nickel monoaluminide (NiAl) [P2_13], (110) surface, 9.8 Å film; GGA-PBE; electron work function 4.50 eV [expt.: NiAl (Pm-3m): work function 4.8 eV (single crystal, (110) face)]
(11-20) delafossite CoPdO2 surface, 7.0 Å film; GGA-PBE; electron work function 4.39 eV [expt.: CoPdO2 (R-3m): work function 7.8 eV (single crystal, (0001) face, scanning tunnelling microscopy)]
(101) Ni2SrAs2 surface [I4/mmm], 11.4 Å film; RPBE; electron work function 4.14 eV
(001) C11b niobium disilicide surface [I4/mmm], 4.1 Å film; PW91; electron work function 4.47 eV [expt.: NbSi2 (P6222): work function 4.34 eV]
WC-type NbN [P-6m2], (11-20) surface, 7.3 Å film; GGA-PBEsol; electron work function 4.13 eV [expt.: NbN (phase not stated): work function 3.92 eV]
(010) PdPtSi2 surface [P2_1/m], 7.1 Å film; GGA-PBEsol; electron work function 4.87 eV
indium bismuthide (InBi), (100) film, about 12 Å thick, with As for the outermost Bi; GGA-PBEsol; electron work function 4.26 eV
(11-20) RuMgN2 surface [R3m], 6.5 Å film; r2SCAN+rVV10; electron work function 3.98 eV
germanium diselenide (GeSe2), Al-for-Ge substitution (AlGe) in a sheet, 25% Al; GGA-PBEsol; electron work function 5.25 eV
(100) NiCo2Si6 surface [I4/mmm], 5.6 Å film; GGA-PBEsol (remark: doubtful: the cells may differ in a second way, such as a distortion that only some of them made, so their differences needn't come from the stated change); electron work function 4.87 eV
dihafnium sulfide (Hf2S) [P6_3/mmc], (10-10) surface, 8.8 Å film; GGA-PBE; electron work function 3.91 eV
CuSbPCl [P3m1], sheet, 4 layers; DFT-LDA (remark: doubtful); electron work function 6.37 eV
(100) FeCo surface [Cmmm], 5.6 Å film; GGA-PBEsol; electron work function 4.24 eV
cobalt monogermanide (CoGe) [Pm-3m], (110) surface, 12.2 Å film; GGA-PBEsol; electron work function 4.70 eV
(11-20) NbZrHfN3 surface [P3m1], 6.4 Å film; r2SCAN meta-GGA; electron work function 3.09 eV
(010) CoFe2 surface [Fmmm], 7.9 Å film; GGA-PBEsol; electron work function 5.00 eV
IrO2 [P42/mnm], (100) surface, 11.2 Å film; GGA-PBE; electron work function 6.04 eV
(100) Sn4CuAu3 surface [C2/m], 10.8 Å film; PBE+D3; electron work function 4.61 eV
PTaC2 [P3m1], sheet, 1 layer; DFT-LDA (remark: doubtful); electron work function 6.11 eV
Au2AgPd [P-6m2], (11-20) surface, 5.8 Å film; r2SCAN meta-GGA; electron work function 4.65 eV
CdI2-type platinum diselenide, sheet, 5 layers; GGA-PBE; electron work function 4.71 eV
(11-20) NiCoSi4 surface [R-3m], 7.5 Å film; GGA-PBEsol; electron work function 5.04 eV
(11-20) NiAs-type chromium antimonide surface, 5.9 Å film; DFT-LDA; electron work function 4.50 eV
(11-20) AlNiMn surface [P6_3/mmc], 6.2 Å film; DFT-LDA; electron work function 4.75 eV